With HSE, we obtain for LiBa4Ga5Se12 (space group #114) a calculated smallest direct gap of 2.86 eV.
Calculations on cubic spinel cadmium chromite with revTPSS yield a calculated smallest direct gap of 1.59 eV.
With TASK, we obtain for kesterite CZTS (using the r²SCAN-relaxed structure) a calculated smallest direct gap of 0.88 eV.
With r2SCAN0, we obtain for Ca5(PO4)3F (space group P63/m) a calculated smallest direct gap of 8.77 eV.
Calculations on zirconium triselenide (ZrSe3) (space group #11) with r²SCAN yield a calculated smallest direct gap of 1.04 eV.
With optB86b-vdW, we obtain for BaZnOS (space group Cmcm) a calculated smallest direct gap of 2.37 eV.
Calculations on lithium fluoride (LiF) (space group #225) with PBE+D3 yield a calculated smallest direct gap of 9.27 eV. Experiment gives LiF (Fm-3m) a band gap of 13.7 eV (single crystal, optical absorption).
Calculations on In4(P2S6)3 (space group P21/c) (on the r2SCAN+rVV10 structure) with an optimally tuned hybrid with spin-orbit coupling yield a calculated smallest direct gap of 3.12 eV.
Calculations on VMoO5 (space group P4/n) with r2SCAN+D4 yield a calculated smallest direct gap of 1.25 eV. In the lab, VMoO5 (P4/n) shows an optical gap of 0.9 eV (direct allowed extrapolation, lower of two edges, photoacoustic spectroscopy).
With vdW-DF2, we obtain for vacancy-ordered double perovskite cesium hexabromostannate a calculated smallest direct gap of 0.70 eV.
With SCAN, we obtain for tetragonal CsAuBr3 perovskite a calculated smallest direct gap of 0.80 eV. Experimentally, it has a band gap of 1.6 eV.
Calculations on Tl2SnS3 (space group #12) with B3LYP yield a calculated smallest direct gap of 2.15 eV. In experiments on it, the band gap is 1.44 eV (monoclinic).
Calculations on Ba2ZnV2O8 (space group #14) with r2SCAN0 yield a calculated smallest direct gap of 6.39 eV.
Calculations on BaAg2SnS4 (space group #23) with B3LYP yield a calculated smallest direct gap of 2.61 eV.
With vdW-DF2, we obtain for scheelite-type PbWO4 (space group I41/a) a calculated smallest direct gap of 3.47 eV. As measured, PbWO4 (I41/a) has a band gap of 3.9 eV (scheelite).
Calculations on BaFeF4 (space group #36) with r2SCAN+D3 yield a calculated smallest direct gap of 1.40 eV.
With G₀W₀@HSE06, we obtain for CsTa3O6(SeO3)2 (space group #164) (using the r²SCAN-relaxed structure) a calculated smallest direct gap of 5.13 eV.
With GGA-PBEsol, we obtain for c-Zr3N4 (space group I-43d) a calculated smallest direct gap of 0.75 eV. Experiment gives Zr3N4 (I-43d) a band gap of 1.6 eV (cubic (c-Zr3N4)).
Calculations on RuIn3 (space group #136) with SCAN yield a calculated smallest direct gap of 0.85 eV.
With G₀W₀@r2SCAN, we obtain for mercury indium selenide (HgIn2Se4) (space group #82) (at the r2SCAN+rVV10 geometry) a calculated smallest direct gap of 1.70 eV. As measured, HgIn2Se4 (I-4) has a band gap of 1.45 eV.
With B3LYP, we obtain for claudetite (As2O3) (space group P21/c) (on the r2SCAN+rVV10 structure) (remark: it relaxed far from the starting structure) a calculated smallest direct gap of 5.67 eV. As measured, it has a band gap of 4.0 eV (monoclinic).
With HSE, we obtain for antifluorite rubidium monoxide a calculated smallest direct gap of 3.30 eV.
With G₀W₀@r2SCAN, we obtain for TlHgCl3 (space group #62) (at the r2SCAN+rVV10 geometry) a calculated smallest direct gap of 4.34 eV. When it is measured, the band gap is 2.74 eV (single crystal, 292 K, optical absorption edge).
With PBEsol-1/2, we obtain for normal spinel magnesium aluminate (using the r²SCAN-relaxed structure) a calculated smallest direct gap of 8.03 eV.